DFT results

(110)-oriented CaO$_4$Sb surface in P$\bar{1}$, t$_{film}$ = 11.4 Å by HSEsol → ionization energy 7.39 eV
Al$_2$Cu$_3$Zn in Imma, neutral copper vacancy defect (14-fold site), relative to the pure elements, supercell of 24 atoms by r²SCAN+D3(BJ) (remark: doubtful: it includes the strain energy of another functional's geometry) → defect formation energy 0.47 eV
(001)-oriented Ge$_2$Sn surface in I4$_1$/amd, 18.0 Å thick hydrogen-passivated film by PET-MAD-S 1.6 (machine-learned potential) → surface energy relative to the bulk and H2 molecules 0.598 J/m²
Ir$_2$Mg$_3$Y$_3$Zn in P31m by optB88-vdW → density of states within about 0.4 eV of the Fermi level 0.643 states/eV per atom
Ti3Te5 in P-1, P substituting for Te (site 4 of 5), 1 in 20 by LDA → density of states within about 0.4 eV of the Fermi level 0.716 states/eV per atom
(100)-oriented Co$_3$Ni surface in Pmmn, t$_{film}$ = 11.9 Å by HSE06 (remark: doubtful: the run may have ended in a false, metastable or unconverged electronic or spin state) → density of states within about 0.2 eV of the Fermi level 0.243 states/eV per atom, spin polarisation near the Fermi level -18.87 %, largest spin moment on one atom 2.129 μB
O$_{11}$Zr$_6$ in Pmm2, niobium on the zirconium site (site 3 of 6), dopant: Nb, 8.33% by CAM-B3LYP (remark: doubtful) → calculated widest gap near the Fermi level 4.016 eV
HgMgP$_4$Sn$_2$ in I$\bar{4}$, germanium on the phosphorus site, sublattice concentration 1/16 by PBEsol → substitution energy 1.13 eV
(100)-oriented S$_2$Sb$_6$Te$_7$ surface in C2/m, t$_{film}$ = 8.3 Å by HSE06 → electron affinity 3.87 eV
CaSe$_4$Y$_2$ in Imma by PBEsol → transverse speed of sound in a polycrystal 2.564 km/s, elastic Debye temperature 280.8 K
Sc2V2As3PO16 in Cm by r²SCAN (remark: doubtful) → hole mass (harmonic mean over directions) 3.803 m_e
LaYCu2 in Fm-3m by PBEsol → density of states within about 0.4 eV of the Fermi level 0.902 states/eV per atom
Fe8Al2Si in C2/m, (001) surface, 15.8 Å film by HSE06 → net moment 1.90 μB/atom
NbMoN2 in P63/mmc by LDA (remark: doubtful: it includes the strain energy of another functional's geometry) → energy of formation -1.39 eV/atom
211 MAX phase AlCTa$_2$, lead on the aluminum site, sublattice concentration 1/8 by r²SCAN → substitution energy 1.87 eV
Hg$_2$SeTe$_4$Zn$_3$ in R3m by HISS → mean electron mass 0.08 m_e
GaIn$_3$Mg$_{12}$ in P4/mmm, aluminum on the magnesium site (site 4 of 5), sublattice concentration 1/48 by MS-B86bl (remark: doubtful: it includes the strain energy of another functional's geometry) → substitution energy 0.26 eV
NbW3S5Te3 in P3m1 by vdW-DF2 → density of states within about 0.4 eV of the Fermi level 0.302 states/eV per atom
BaO$_3$ in Aea2 by HSE06 → lattice constant b 7.060 Å, lattice constant c 6.379 Å, density 4.534 g/cm³, mean distance to the nearest neighbour 1.746 Å, mean distance from O to its nearest neighbour 1.434 Å
CaCu$_3$Ge$_2$O$_{12}$Si$_2$ in C2/m by GAM → largest spin moment on one atom 0.545 μB, energy of mixing from CaCu3Ge4O12 and CaCu3Si4O12 in the Im-3 structure 7.957 meV/atom
Ti2Rh6B in Fm-3m, (111) surface, 9.0 Å film by HSE06 → density of states within about 0.2 eV of the Fermi level 0.714 states/eV per atom
(100)-oriented Ag$_2$GeHgSe$_4$ surface in I$\bar{4}$2m, t$_{film}$ = 8.8 Å by vdW-DF-C09 (remark: doubtful: it includes the strain energy of another functional's geometry) → surface energy 0.65 J/m2
ZnO in Pnma, (001) surface, 13.0 Å film by LDA (remark: doubtful: it includes the strain energy of another functional's geometry) → surface energy 0.79 J/m2
(11$\bar{2}$0)-oriented Hg$_2$SeTe$_3$Zn$_2$ surface in P3m1, t$_{film}$ = 4.4 Å by HSE06 (remark: doubtful: it includes the strain energy of another functional's geometry) → surface energy 0.12 J/m2
SbTe$_2$Ti$_2$ in R$\bar{3}$m, 2D form, number of layers: 3 by r²SCAN+SOC → density of states within about 0.2 eV of the Fermi level 0.608 states/eV per atom
(010)-oriented IrPdSi$_2$ surface in P2$_1$/m, t$_{film}$ = 7.0 Å by HSE06 → density of states within about 0.2 eV of the Fermi level 0.343 states/eV per atom
BaGe$_6$ in P2$_1$/m, neutral boron at an interstitial site, 28-atom supercell by rev-vdW-DF2 (remark: doubtful: the average over energy may be far from the value at the Fermi level itself, and can even change the other way) → density of states within about 0.4 eV of the Fermi level 0.342 states/eV per atom
(001)-oriented AgCl$_2$Cs surface in Cmcm, t$_{film}$ = 5.5 Å by PBEsol → surface energy 0.14 J/m2
Sc6Al2O in Fm-3m by SevenNet-0 (machine-learned potential) → volume 18.6 Å³/atom
alpha-lithium oxide, silver on the lithium site, sublattice concentration 1/32 by r²SCAN → calculated widest gap near the Fermi level 4.287 eV, calculated gap between filled and empty levels 4.287 eV; vs experiment: undoped Li2O (Fm-3m): band gap = 8.0 eV
GeZr$_2$ in I4/mmm by HSE06 → calculated band gap 0.00 eV
(111)-oriented L12 uranium trialuminide surface, t$_{film}$ = 4.9 Å by LDA (VWN) (remark: not the ground state) → net moment 0.64 μB/atom